| compound | symmetry | system | theory | remark | result | experiment |
|---|---|---|---|---|---|---|
| AlScSb2(11-20) slab | R3m | 8.9 Å film | PBE | - | average nearest-neighbor distance 2.759 Å; distance between the top and bottom atomic planes of the slab 7.221 Å; shortest interatomic distance d_min 2.653 Å | - |
| thorium hexaboride (ThB6) | Pm-3m | La on the Th site, 1 in 4 | LAK | doubtful: it includes the strain energy of another functional's geometry | substitutional energy -0.62 eV | - |
| HZO (HfZrO4) | Cmmm | (010) surface plane, 13.8 Å film | HSE06@PBE | - | ionization potential (IP) 8.64 eV | - |
| PdPtSi2 | Pmc2_1 | - | PBE | - | formation energy -0.60 eV per atom | - |
| Hf3TiS8 | P2/m | sheet, 2 layers | PBE+D3(BJ) | - | EA 5.60 eV | - |
| InScN2(100) slab | C2/m | 14.5 Å film | PBEsol | - | average nearest-neighbor distance 2.198 Å; distance between the top and bottom atomic planes of the slab 12.87 Å; shortest interatomic distance d_min 2.070 Å | - |
| SrAu2 | P6/mmm | (11-20) surface, 12.0 Å film | PBE | - | average nearest-neighbor distance 2.947 Å; distance between the top and bottom atomic planes of the slab 9.635 Å; shortest interatomic distance d_min 2.731 Å | - |
| C54-titanium disilicide(001) slab | - | 10.6 Å film | PBEsol | - | average nearest-neighbor distance 2.513 Å; distance between the top and bottom atomic planes of the slab 8.526 Å; shortest interatomic distance d_min 2.490 Å | - |
| TiHf2CN2(010) slab | Imm2 | 9.0 Å film | PBE+rVV10L | - | DOS within ~0.2 eV of EF 0.271 states/eV per atom | - |
| B1 lead sulphide | - | - | LDA | - | B0 66 GPa | bulk modulus = 52.9 GPa |
| SnTaS4 | P-3m1 | neutral Sn on the S site (next to 3 Ta), 24-atom cell, from the pure elements | r²SCAN+D3(BJ) | - | E_form 3.03 eV | - |
| c-silicon(001) slab | - | 12.2 Å film, hydrogen-capped | PBEsol | - | ionization potential (IP) 4.94 eV | - |
| InGa4P5 | Imm2 | (100) surface, 7.9 Å film | PBE | - | ionization potential (IP) 5.34 eV | - |
| ZnK4As2 | R-3m | - | PBEsol+D3(BJ) | - | calculated minimum direct band gap 0.884 eV | - |
| magnesium metastannate (MgSnO3) | C2/m | (001) surface plane, 18.1 Å film | PBEsol | - | surface energy γ 0.90 J m⁻² | - |
| Ge5Si3 | R3m | - | r2SCAN | - | calculated max. energy gap near EF 0.742 eV; calculated electronic gap between occupied and empty levels 0.742 eV | - |
| NaGeI3 | P2_1/m | 2D sheet, 2 layers | optB86b-vdW | - | ionization potential (IP) 6.04 eV | - |
| NiAs-type chromium monotelluride | - | - | PBE | - | DOS within ~0.2 eV of EF 0.534 states/eV per atom; average band velocity magnitude at EF 3.769 10⁵ m/s; spin polarization ratio near the Fermi energy 45.94 %; maximum site-projected spin moment 3.632 μ_B | ordered moment = 2.45 μB (NiAs type, for Cr) |
| niobium phosphide (NbP) | I4_1md | (110) surface plane, 8.2 Å film | PBEsol | - | E_vac − EF 4.01 eV | - |
| TaHfS3Se | P3m1 | neutral S vacancy (site 1 of 3), 24-atom cell | rev-vdW-DF2 | - | DOS within ~0.4 eV of EF 0.347 states/eV per atom | - |
| ZrHfC | Pmn2_1 | - | PET-OMat-S (machine-learned potential) | - | polycrystalline shear modulus in the Voigt-Reuss-Hill approximation 93.38 GPa; isotropic Young's modulus in the Voigt–Reuss–Hill (VRH) scheme 235.5 GPa; Poisson's ratio νH in the Hill approximation 0.261; polycrystalline P-wave velocity 5.577 km s⁻¹; vt (polycrystal) 3.172 km s⁻¹; Debye temperature derived from elastic moduli 409.9 K | - |
| 1T-rhodium ditelluride | P-3m1 | P on the Te site, 1 in 18 | LDA | - | DOS within ~0.4 eV of EF 0.536 states/eV per atom | - |
| Ga3ScO6 | R3 | - | PBEsol | - | hole effective mass (harmonic mean over directions) 1.885 m0; polycrystalline shear modulus in the Voigt-Reuss-Hill approximation 84.67 GPa; isotropic Young's modulus in the Voigt–Reuss–Hill (VRH) scheme 223.2 GPa; maximum phonon frequency at Γ (simulation cell) 657.5 cm^-1; ΔE_mix vs. R-3c Sc2O3 and R-3c Ga2O3 24.19 meV per atom; Poisson's ratio νH in the Hill approximation 0.318 | - |
| InAlP2 | P3m1 | (11-20) surface, 4.0 Å film | PET-OMAD-S (machine-learned potential) | - | surface energy γ 0.67 J m⁻² | - |
| SnSi3 | P-4m2 | - | PBEsol | - | DOS within ~0.4 eV of EF 0.368 states/eV per atom; direction-averaged Drude plasma frequency 9.334 eV; intraband plasma energy for polarisation parallel to the basal plane 9.218 eV; Drude plasma frequency for light polarized along c 9.561 eV; bulk resistivity × MFP, directional mean 7.330 10⁻¹⁶ Ω m²; product of resistivity and electron mean free path in the ab plane 7.517 10⁻¹⁶ Ω m² | - |
| Nb2TaC3(001) slab | I4/mmm | 13.5 Å film | PBE | - | surface energy γ 1.44 J m⁻² | - |
| ScSbTe3 | P2/m | sheet, 1 layer | PET-OMAD-S+D3(BJ) (machine-learned potential) | - | cleavage energy Ecl 0.66 J m⁻² | - |
| MoTa(100) slab | Cmmm | 9.6 Å film | r2SCAN | - | E_vac − EF 3.84 eV | - |
| Al2AsSb | R3m | (11-20) surface, 8.5 Å film | PET-OMat-S+D3(BJ) (machine-learned potential) | - | surface energy γ 0.77 J m⁻² | - |
| Sn2PdAu(11-20) slab | P-3m1 | 8.5 Å film | PET-OMat-S (machine-learned potential) | - | surface energy γ 0.64 J m⁻² | - |
| dinickel germanide (Ni2Ge) | P6_3/mmc | (10-10) surface plane, 6.9 Å film | LDA | doubtful: it includes the strain energy of another functional's geometry | surface energy γ 2.16 J m⁻² | - |
| hafnium dioxide (HfO2) | P-3m1 | As on the O site, 1 in 18 | PBE+D3(BJ) | - | substitutional energy 6.49 eV | - |